Ba2TlNbO6 in I4/m by DFT (LDA) => electron effective mass m* 0.33 m_0
In3PAsSb in Cm by DFT (r2SCAN) => mean atomic volume 30 Å³/atom
SrRuIrSe6 (strontium ruthenium iridium selenide) in P312 by DFT (PBEsol) => mass per unit volume 6.984 g cm⁻³, average nearest-neighbour interatomic distance 2.536 Å, unit-cell edge length a 6.858 Å, c lattice constant 4.989 Å, mean distance between the selenium site and the 2 closest atoms 2.488 Å
β-MoNi4, (001) plane strained biaxially by +3% by HISS => density of states within about 0.2 eV of the Fermi energy 0.499 states/eV per atom, energy relative to the unstrained structure 13.71 meV atom⁻¹, mean in-plane stress σ∥ (positive = tensile) 6.366 GPa
BaZrO3 in I4/mcm, -1.5% biaxial strain in the (001) plane by DFT (PBEsol) => frequency of the lowest Γ-point optical mode (negative values denote imaginary frequencies) 79.76 cm⁻¹, average high-frequency dielectric constant 4.955, mean long-wavelength refractive index 2.226, linear birefringence (e-ray index minus o-ray index) 0.013 [experimental value: unstrained BaZrO3 (Pm-3m): electronic permittivity 4]
Al5P2SbAs2 in C2 by r2SCAN+D4 (remark: doubtful: it includes the strain energy of another functional's geometry) => ΔEf -0.6 eV/atom
Ba-Au-Ag-Zn compound BaAu2AgZn2 in P-3m1 by MACE-MPA-0 (machine-learned potential) (remark: without LO-TO splitting) => maximum zone-center phonon frequency (no LO-TO splitting) 140 cm⁻¹
Hg3In3As2PSe3 in Cm, +1.5% biaxial strain in the (010) plane by PET-MAD-S 1.6 (machine-learned potential) => frequency of the lowest Γ-point optical mode (negative values denote imaginary frequencies) 28.47 cm⁻¹
Sc2TeSe in R3m by hybrid DFT (HSE06) (remark: doubtful: it includes the strain energy of another functional's geometry) => energy relative to the P63/mmc phase 28.74 meV atom⁻¹
MgCN2 in R-3m, (0001) biaxial strain, ε∥ = +2%, ε⊥ = 0 by evGW@r2SCAN => theoretical minimum direct band gap 7.271 eV
Na3PO4 in I-42m by DFT (PBEsol) => theoretical minimum direct band gap 4.076 eV
GaBP2 in P3m1 by PET-OMAD-S (machine-learned potential) => C44 59.45 GPa, Hill-averaged Poisson ratio 0.243, HV (empirical estimate) 10.01 GPa, polycrystalline longitudinal elastic wave velocity vl 7.156 km s⁻¹, transverse elastic wave velocity in the polycrystal 4.169 km s⁻¹, θD^el 552.0 K
W-Pt-Pd compound W2PtPd3 in Pmm2 by PET-OMAD-S (machine-learned potential) => bulk modulus 264 GPa
RbLi2Sb in R-3m by WC => electron effective mass m* 0.18 m_0
Zn-Ag-Cu compound ZnAgCu in I4mm by HISS+SOC => theoretical VBM–CBM gap 0.0 eV
rock-salt GaTe in Fm-3m, -3% uniaxial strain along [111] by HISS+SOC => mean atomic volume 25 Å³/atom [experimental value: unstrained GaTe (C2/m): volume 29.94 Å³/atom (diffraction)]
Al2In2PAs3 in C2/m, (001) plane strained biaxially by +1.2% by DFT (PBEsol) (remark: without LO-TO splitting) => maximum zone-center phonon frequency (no LO-TO splitting) 251 cm⁻¹
Nb2Ti2CN3 in P2/m, in the Nb2Mo2CN3 lattice by DFT (r2SCAN) => density of states within about 0.2 eV of the Fermi energy 0.470 states/eV per atom
Y-Zn-Ga compound Y2ZnGa in Amm2 by PET-MAD-S 1.6 (machine-learned potential) => bulk modulus 58 GPa
BaCu2Se2 in I41/amd by LC-ωPBE => theoretical VBM–CBM gap 7.2 eV [experimental value: BaCu2Se2 (Pnma): optical gap 1.8 eV (roughly, at room temperature, by optical transmission and diffuse reflectance, on a polycrystal)]
Hg4STe3 in Cm by DFT (r2SCAN) => frequency of the lowest Γ-point optical mode (negative values denote imaginary frequencies) 14.32 cm⁻¹
VGeS4 in I41md by MACE-MPA-0 (machine-learned potential) => ΔEf -0.4 eV/atom
TiTaN2 (titanium tantalum nitride) in Pmmn by hybrid DFT (HSE06) => density of states within about 0.2 eV of the Fermi energy 0.266 states/eV per atom
Zr6InGa2N3 (zirconium indium gallium nitride) in C2/m by DFT (PBEsol) => θD^el 427.7 K
BaSn2Te3 (barium tin telluride) in C2/c by DD-RSH-CAM => theoretical minimum direct band gap 1.666 eV
SnB2TiO6 in R-3, +1.6% biaxial strain in the (11-20) plane, other dimensions held by HISS => theoretical minimum direct band gap 3.935 eV
TaV2Ru3Co3Pt3 in P-1 by DFT (LDA) => density of states within about 0.4 eV of the Fermi energy 0.864 states/eV per atom
Ba2NbSnO6 (barium niobium tin oxide) in Fm-3m by hybrid DFT (HSE06) (remark: doubtful: it includes the strain energy of another functional's geometry) => ΔEf -2.6 eV/atom
Rb-Li-Bi compound Rb2LiBi in Cmcm by hybrid DFT (HSE06) => unit-cell edge length a 11.26 Å, cell length b 8.926 Å, c lattice constant 6.628 Å, mass per unit volume 3.857 g cm⁻³, average nearest-neighbour interatomic distance 3.272 Å, mean nearest-neighbour (NN) distance of bismuth for a coordination number of 2 2.752 Å
Cs2SrCaI2Br4 in I4/mmm, in the Cs2SrMnI2Br4 lattice by DFT (PBEsol) (remark: without LO-TO splitting) => maximum zone-center phonon frequency (no LO-TO splitting) 254 cm⁻¹
AcHgO6I in P312, -1.5% biaxial strain in the (0001) plane by hybrid DFT (HSE06) => theoretical minimum direct band gap 3.264 eV
Zn4P2IBr in I-4 by DFT (r2SCAN) => electron effective mass m* 0.20 m_0